Computed values

GGA-PBE predicts that ScAlO3 (space group R3c, rhombohedral) (remark: doubtful) has an electron band mass of 2.86 m0. GGA-PBE gives the tetragonal GeO2(001) surface (8.7-Å-thick slab) an electron affinity χ of 6.6 eV. PET-OMat-S (machine-learned potential) predicts that the PdHfO3(11-20) surface (space group R-3, rhombohedral) (8.2-Å-thick slab) (remark: doubtful: the cells may differ in a second way, such as a distortion that only some of them made, so their differences needn't come from the stated change) has a specific surface energy of 0.3 J m⁻². GGA-PBEsol gives Pt2CdZn (space group P4/mmm) an atomic volume of 15 Å³ per atom. When it is measured, the volume is 15.22 Å³/atom (diffraction). HSE06@PBE gives a neutral Se vacancy (next to 3 Sb) in GeSb2Se2Te2 (space group R3m) (28-atom cell) a calculated E_LUMO − E_HOMO of 0.101 eV. GGA-PBEsol predicts that the (11-20) surface of wurtzite MgO (space group P63mc) (8.3 Å film) (remark: doubtful: it includes the strain energy of another functional's geometry) has a specific surface energy of 1.5 J m⁻². Experimentally, MgO (phase not stated) has a surface energy of 1.2 J/m² (single crystal, effective cleavage initiation energy, approximate mean, precracked and tested at 77 K, double-cantilever beam cleavage). rev-vdW-DF2 gives a 2D sheet of PbBr2 (space group Pnma, orthorhombic) (thickness of 2 layers) an ionisation energy of 7.1 eV. HSE06@PBE gives the ZnP2O6(001) surface (space group C2/c, monoclinic) (9.5-Å-thick slab) a calculated band gap Eg of 4.3 eV. GGA-PBE predicts that RbO3Cl (space group R3m, rhombohedral) (remark: doubtful) has a unit-cell parameter c of 9.220 Å. When it is measured, a = 6.092, c = 8.129 Å (KBrO3 type). DFT-LDA predicts that the (001) surface of monteponite (CdO) (11.6-Å-thick slab) has a N(E) within ~0.2 eV of EF of 0.055 states/eV per atom. GGA-PBEsol gives the Ni2CuAl(110) surface (space group Pmm2, orthorhombic) (4.2-Å-thick slab) a specific surface energy of 1.7 J m⁻². GGA-PBEsol predicts that CsScBr2Cl (space group P4/mmm, tetragonal) has a volumetric mass density of 4.248 g/cc, a mean distance to the closest neighbouring atom of 2.824 Å, a lattice constant a of 5.369 Å, a unit-cell parameter c of 5.061 Å, a mean bond length at the Br site for 2-fold coordination of 2.684 Å and a mean bond length at the Cl site for 2-fold coordination of 2.530 Å.